DFT results

* ordered MgSe$_{0.25}$Te$_{0.75}$ (Pmm2): PET-OMAD-S+D3(BJ) (machine-learned potential) B$_0$ 40 GPa
* NaLiCu2Se2 (P4mm): WC B$_0$ 42 GPa
* ordered GeS$_{0.5}$Se$_{0.5}$ (Pmc2$_1$): r²SCAN+rVV10 B$_0$ 30 GPa
* NiPdSe$_2$Te$_2$ (P2/m): PET-OMat-S (machine-learned potential) B$_0$ 50 GPa
* R8 silicon: r2SCAN meta-GGA B$_0$ 88 GPa [measured: bulk modulus = 108 GPa (Si-XII (r8), pressure derivative fixed at 5, compression)]
* Ba$_2$O$_6$SnZr (P4/mmm): SevenNet-l3i5 (machine-learned potential) B$_0$ 147 GPa
* LiMg$_2$ (P$\bar{3}$m1): MEAM (force field) B$_0$ 27 GPa
* NiPt (P4/mmm), on the lattice of NiFe: DFT (PBEsol) B$_0$ 577 GPa
* LuO$_8$Ta$_2$Y (C2): SevenNet-l3i5 (machine-learned potential) B$_0$ 151 GPa
* hexagonal magnesium diboride: DFT (PBEsol) B$_0$ 153 GPa [measured: bulk modulus = 151 GPa]
* Ge$_2$Si$_2$Ti$_3$Zr (Pm): PET-OMAD-S (machine-learned potential) B$_0$ 135 GPa
* Al$_8$Cu$_2$PtRh (C222): MACE-MPA-0 (machine-learned potential) B$_0$ 140 GPa
* AlCNbTi (P3m1): PET-OMAD-S (machine-learned potential) B$_0$ 146 GPa [measured: AlCNbTi (alloy, P63/mmc): bulk modulus = 183 GPa (synchrotron XRD in diamond anvil cell)]
* SiGe (Pmma): r2SCAN meta-GGA B$_0$ 85 GPa
* Li2InMg (Fm-3m), at 2 GPa: DFT-LDA B$_0$ 47 GPa
* Al2AsSb (R3m): optB88-vdW B$_0$ 56 GPa